formula & space group & system & method & remark & result & experiment \\
\hline
HfGeSi$_{2}$O$_{8}$ & #47 & under 5 GPa pressure & PBEsol & - & electron effective mass 0.46 electron masses & - \\
TaNb$_{2}$C$_{3}$ & #187 & (0001)-plane biaxial strain: +1.2% & PET-MAD-S 1.6 (machine-learned potential) & - & energy relative to the unstrained cell 6.834 meV/atom; mean in-plane stress, positive in tension 6.685 GPa & - \\
CaRuO3 & Pnma & +1.6% uniaxial strain along [100] & CHGNet 0.3.0 (machine-learned potential) & - & energy relative to the unstrained cell 0.996 meV/atom; uniaxial stress, positive in tension 1.758 GPa & - \\
Ba$_{2}$TiSnO$_{6}$ & #123 & uniaxial [001] strain of -1% & r2SCAN & - & lattice constant a 5.758 Å; lattice constant c 4.038 Å; density 6.662 g/cm³; mean distance to the nearest neighbour 2.172 Å; shortest distance from O to its first shell of neighbours 1.985 Å; longest distance from O to its first shell of neighbours 2.087 Å & - \\
Hf2SiN4 & Fd-3m & +1% biaxial strain in the (111) plane & PBEsol & - & energy relative to the unstrained cell 3.204 meV/atom; mean in-plane stress, positive in tension 4.721 GPa & - \\
Al$_{2}$PAs & #160 & - & SCAN & doubtful: it includes the strain energy of another functional's geometry & energy relative to the Cc structure 3.90 meV/atom & - \\
γ-CuI & F-43m & -1.5% biaxial strain in the (111) plane & PET-OMAD-S (machine-learned potential) & - & volume 26.0 Å³ per atom & unstrained CuI (F-43m): volume 27.74 Å³/atom (diffraction) \\
In3Al2NP4 & R3m & - & GFN1-xTB (tight binding) & - & elastic constant C44 22.43 GPa; Poisson's ratio (Hill average) 0.325; Vickers hardness (empirical estimate) 4.019 GPa; longitudinal speed of sound in a polycrystal 5.085 km/s; transverse speed of sound in a polycrystal 2.589 km/s; elastic Debye temperature 306.3 K & - \\